How well do first-principles methods describe CeMgTl (P-62m)?

### Volume
| source | value | notes |
|---|---|---|
| r2SCAN | 27.9 Å³/atom | calculated |
| experiment | 27.32 Å³/atom | diffraction |